CuRh4Sc3 [R-3m] by r²SCAN → density 8.21 g/cm³, energy above competing phases -3 meV/atom, cohesive energy 5.56 eV/atom, states at Fermi level 0.39 per eV per atom
In6Se7 [P21/m] by HSEsol → calculated band gap 0.28 eV; vs experiment: band gap 0.77 eV (20 K, microtransmittance)
In2O9Sc4 [P-3c1] by HSE → lattice thermal conductivity along a at 300 K by the Boltzmann equation in HSE06 9.04 W/(m K), lattice thermal conductivity along b at 300 K by the Boltzmann equation in HSE06 9.04 W/(m K), lattice thermal conductivity along c at 300 K by the Boltzmann equation in HSE06 9.71 W/(m K), free path beyond which half of the heat is carried at 300 K by the Boltzmann equation in HSE06 99.0 nm, mean lattice thermal conductivity with one isotope of each element at 300 K by the Boltzmann equation in HSE06 9.32 W/(m K), share of the heat-carrying phonons' scattering that is by four-phonon collisions at 300 K by the Boltzmann equation in HSE06 4.0 %
L12 AlCu3 by r²SCAN → density 7.46 g/cm³, energy above competing phases 12 meV/atom, states at Fermi level 0.28 per eV per atom
CuO2Tb [R-3m] by r²SCAN → bulk modulus 130 GPa
alpha-B3O6Pr by r2SCAN+rVV10 (remark: 4f moments left out) → net moment 0.00 μB/atom
Cl8MgRb6 [Fm-3m] by Boltzmann equation in r2SCAN → share of the lattice thermal conductivity that is tunnelling between modes at 300 K by the Boltzmann equation in r2SCAN 17.88 %, ratio of the best direction's lattice thermal conductivity to the worst's at 300 K by the Boltzmann equation in r2SCAN 1.00, lattice thermal conductivity in its worst direction at 300 K by the Boltzmann equation in r2SCAN 0.90 W/(m K), mean width of the phonons, as a share of their frequency, at 300 K by the Boltzmann equation in r2SCAN 7.15 %, mean lattice thermal conductivity in r2SCAN at 300 K 0.90 W/(m K)
CaGeN [C2/m], temperature: 300 by Boltzmann equation in r2SCAN (remark: without scattering by electrons) → mean lattice thermal conductivity at 300 K by the Boltzmann equation in r2SCAN 4.66 W/(m K), lattice thermal conductivity in r2SCAN at 300 K in the worst direction 3.20 W/(m K), ratio of the best direction's lattice thermal conductivity to the worst's at 300 K by the Boltzmann equation in r2SCAN 1.96
Ca2InN4Sb [Pmn2_1] by HSE → net moment 0.00 μB/atom
NiO6TeTi [P-31c] by Boltzmann equation in r2SCAN+U (remark: without scattering by spins) → ratio of the best direction's lattice thermal conductivity to the worst's at 300 K by the Boltzmann equation in r2SCAN+U 1.21, lattice thermal conductivity in its worst direction at 300 K by the Boltzmann equation in r2SCAN+U 6.69 W/(m K), mean lattice thermal conductivity in r2SCAN+U at 300 K 7.65 W/(m K)
AgCdCuSiTe4 [I-4] by a search for other structures (r2SCAN, from learned potentials' guesses) → height above the crystal of the lowest other structure that a search finds -6 meV per atom
O2Pb3Se [Cmcm], (3 1 0) surface by r2SCAN+rVV10 → surface energy 0.28 J/m2
GeSi2O6 [C2] by HSE → calculated least direct gap 6.99 eV, density 3.11 g/cm³, energy above competing phases 18 meV/atom
OZr2 [P312] by r2SCAN, with independent particles → film's extinction coefficient k at 365 nm 2.45, film's refractive index n at 365 nm 2.41
AlN2Y [Pmc2_1] by the Wannier-Mott model (on r2SCAN's masses and permittivity) (remark: by the Wannier-Mott model) → calculated binding energy of the exciton that the optical gap counts 0.12 eV
BiGa2Sb [I-42d], (1 0 2) surface by r2SCAN+rVV10 → surface energy 0.60 J/m2
hexagonal La2O3 by DD-r2SCANH with spin-orbit coupling → calculated band gap 6.05 eV; vs experiment: band gap 5.8 eV (hexagonal)
Pb4Tl5 [I4/mmm] by the Boltzmann equation for a metal (on r2SCAN's electron-phonon coupling, with PBEsol's spin-orbit correction) → mean free path of electrons at 300 K in r2SCAN, with any correction for spin-orbit coupling 2.9 nm, phonon-limited resistivity at 300 K in r2SCAN, with any correction for spin-orbit coupling 70.13 μΩ cm, resistivity at 300 K of a square wire 8 nm wide in r2SCAN, with any correction for spin-orbit coupling 78.1 μΩ cm, Drude lifetime of the electrons at 300 K in r2SCAN, with any correction for spin-orbit coupling 2.7 fs, ratio of the highest to the lowest resistivity by direction 1.29, phonon-limited resistivity at 300 K along the best direction 59.56 μΩ cm
GeInS [R-3m] by vdW-DF3-opt2 → energy of formation -0.35 eV/atom
chalcopyrite BeP2Sn, (2 1 3) surface by r2SCAN+rVV10 (remark: may be polar) → surface energy 1.24 J/m2
Ba2Zn [I4/mmm] by r²SCAN → London penetration depth without defects in r2SCAN, with any correction for spin-orbit coupling 68 nm, coherence length without defects in r2SCAN, with any correction for spin-orbit coupling 703 nm, product of λ and the phonons' mean square energy 36.4 meV², logarithmic mean energy of the phonons that couple in r2SCAN, with any correction for spin-orbit coupling 7.5 meV
GeSeY2 [R-3m] by anisotropic Eliashberg theory in r2SCAN → superconducting temperature by anisotropic Eliashberg theory in r2SCAN, with any correction for spin-orbit coupling 0.0 K
Ba4Ce2In2O11 [Pm], (1 1 1) surface by r²SCAN (remark: may be polar) → surface energy 0.90 J/m2
Nb2AuAl3 [P63/mmc], (11-20) surface by r2SCAN+rVV10 → surface energy 2.21 J/m2